Computed values

HSE06 run on ZnTaVO6 (space group P1), +2% biaxial strain in the (001) plane finished: calculated energy band gap = 4.07 eV
HSE06 run on wurtzite ZnS (space group P63mc), +1% biaxial strain in the (10-10) plane finished: calculated energy band gap = 3.17 eV [measured: unstrained ZnS (2H, P63mc): band gap = 3.91 eV (2 K, gap at Gamma)]
HSE06 run on RbCdYBr₆ (space group No. 149) finished: calculated energy band gap = 4.55 eV
r²SCAN+D3(BJ) run on β-beryllia, +4.5% biaxial strain in the (110) plane, other dimensions held finished: calculated energy band gap = 7.22 eV [measured: unstrained BeO (wurtzite, P63mc): band gap = 10.6 eV]
vdW-DF3-opt1 run on La2PSe (space group R-3m) finished: calculated energy band gap = 0.00 eV
HSE06 run on In4Al2PAs5 (space group P3m1) finished: calculated energy band gap = 1.13 eV
HSE06 run on Sr₃Ti₂SnO₉ (space group No. 164), -2.4% uniaxial strain along [11-20] finished: calculated energy band gap = 4.13 eV
PBEsol run on Al2GaB2P5 (space group Cm), +1.5% uniaxial strain along [010] finished: calculated energy band gap = 0.44 eV
PBEsol run on InGaSbP (space group P4/nmm), on the lattice of InGaSbAs finished: calculated energy band gap = 0.00 eV
LDA run on Zn₅Cu₄ (space group No. 139), at 4 GPa finished: calculated energy band gap = 0.00 eV
HISS run on V5Al (space group Cmmm), at 15 GPa finished: calculated energy band gap = 0.00 eV
r2SCAN run on Ba₂CaTaO₆ (space group No. 12) finished: calculated energy band gap = 0.00 eV
r²SCAN0 run on ordered Sc₀.₆₂₅Ga₀.₃₇₅N (space group No. 166), on the lattice of Sc5Al3N8 finished: calculated energy band gap = 2.94 eV
MS-B86bl run on W₃TaSi₂C₆ (space group No. 156) finished: calculated energy band gap = 0.00 eV
r²SCAN+D4 run on MgZn₇S₂O₆ (space group No. 156) finished: calculated energy band gap = 1.79 eV
HSE06 run on RbBiOTe (space group R3m) finished: calculated energy band gap = 1.73 eV